rhombohedral PtNiF2 in #166, biaxially strained by +3.6% in the (0001) plane
functional: r²SCAN+rVV10
V/N: 14.8 Å³/atom

rhombohedral Mg3HgZn3S7 in #160
functional: PET-OMat-S (machine-learned potential)
V/N: 22.3 Å³/atom

rhombohedral BiOF in #166
functional: PBEsol+D3
V/N: 15.3 Å³/atom
measured: BiOF (P4/nmm): volume = 14.57 Å³/atom (diffraction)

MnRu2As in P4/mmm, spins parallel
functional: PBEsol
V/N: 13.3 Å³/atom